DFT results

DFT-r2SCAN predicts that the rubidium silver sulfide RbAg3S2 [C2/m] has an αe of 1.04, a binding energy of the electron polaron of 21 meV, an electron polaron mass of 0.28 m₀, a hole–LO-phonon Fröhlich coupling αh of 2.35, a stabilisation energy of the hole polaron of 46 meV and a hole-polaron mass m_pol of 1.7 m₀.
DFT-r2SCAN gives ScNi3Ga2 intermetallic [P6_3/mmc] a ħΩ_p of 4.5 eV, a root-mean-square Fermi velocity of 0.46 ×10⁶ m/s, a logarithmic average phonon frequency ω_log of 18 meV, an Allen–Dynes root-mean-square phonon frequency ω2 of 21 meV, an Eliashberg function moment 2∫ω α²F(ω) dω of 93 meV² and a phonon energy at which the cumulative electron-phonon coupling λ(ω) reaches half its total of 19 meV.
DFT-r2SCAN gives delafossite YCuO2 [R-3m] a temperature coefficient of the band gap at 300 K of -0.58 meV/K, a zero-point renormalisation (ZPR) of Eg of -290 meV, a band gap renormalization at 300 K of -404 meV, a temperature-induced bandgap shift from 0 K to 300 K of -114 meV and a ⟨ε∞⟩ of 4.60.
r2SCAN + spin-orbit coupling predicts that holes in Ba2CaSeO6 [Fm-3m] has a (S²σ/τ)_max at T = 300 K of 34 ×10¹⁰ W/(m K² s), a (S²σ/τ)_max at T = 600 K of 53 ×10¹⁰ W/(m K² s) and a (S²σ/τ)_max at T = 900 K of 59 ×10¹⁰ W/(m K² s).
DFT-r2SCAN gives calcium zirconium trioxide [R3c] an ε_inf of 4.14, an ionic dielectric constant of 17.8, a n of 2.03, a birefringence Δn of 0.040, a below-gap reflectance of 0.116 and an electronic contribution to the polarizability of 8.08 Å³ per formula unit. Experimentally, CaZrO3 (orthorhombic perovskite, Pnma) has a refractive index of 2.06 (at 589 nm, greatest principal value).
r2SCAN + spin-orbit coupling predicts that Au2Bi intermetallic [Fd-3m] (remark: The undoped crystal's own electrons and holes change the coefficient by 10 μV/K or more up to 10²¹ per cm³ at 300 K, up to 10²¹ at 600 K and up to 10²¹ at 900 K, and the second set's often at heavier doping and lower temperature too. Those values, of which some even have their sign reversed, hang on the overlap, and on giving electrons and holes the same relaxation time. r2SCAN can close a real gap) has a relaxation-time-normalized electrical conductivity of the undoped crystal at 300 K of 330 ×10¹⁸ per Ω m s, a relaxation-time-normalized electrical conductivity of the undoped crystal at 600 K of 330 ×10¹⁸ per Ω m s and a relaxation-time-normalized electrical conductivity of the undoped crystal at 900 K of 340 ×10¹⁸ per Ω m s.
r2SCAN+rVV10 and r2SCAN predicts that Bi2Ge2Te5 [R3m] has a second-order elastic constant C11 of 71.1 GPa, a second-order elastic constant C12 of 22.6 GPa, a second-order elastic constant C13 of 16.8 GPa, a second-order elastic constant C33 of 40.6 GPa, a second-order elastic constant C44 of 13.0 GPa and a second-order elastic constant C14 of 3.7 GPa.
DFT-r2SCAN predicts that 1:2 ordered perovskite barium magnesium niobium oxide has a static εr of 39.1. As measured, it has a static permittivity of 32 (complex perovskite, ceramic, microwave frequency).
DFT-r2SCAN gives Y4Sb3Te [Pmmm] a total e–ph coupling constant of 0.17, a Σλ_ν/λ for the three lowest phonon branches (ν = 1–3) of 10 %, a superconducting transition temperature of 0.00 K, a superconducting critical temperature Tc (anisotropic calculation) of 0.00 K, a renormalized Sommerfeld coefficient γ0(1 + λep) of 5.5 mJ/(K² mol of formula units) and a density of states at the Fermi level for both spins of 0.25 per eV per atom.
PBEsol + spin-orbit coupling predicts that tantalum disilicide [I4/mmm] has a plasma energy ħω_p along a of 6.0 eV and a plasma energy along the c axis of 4.8 eV. In the lab, TaSi2 (P6222) shows a plasma energy of 2.6 eV (Drude fit to optical constants) and a plasma energy of 3.45 eV (optical).
DFT-r2SCAN predicts that the copper beryllium tin telluride Cu2BeSnTe4 [I-4] has a thermal expansion contribution to the band gap temperature coefficient at 300 K of -0.02 meV/K, a ΔEg from zero-point lattice expansion of -6 meV and a lattice-expansion term of the band-gap renormalisation at 300 K of -8 meV.
r2SCAN+rVV10 gives AuTe2Cl [Cmcm] a total DOS at the Fermi energy calculated with SOC of 0.07 per eV per atom.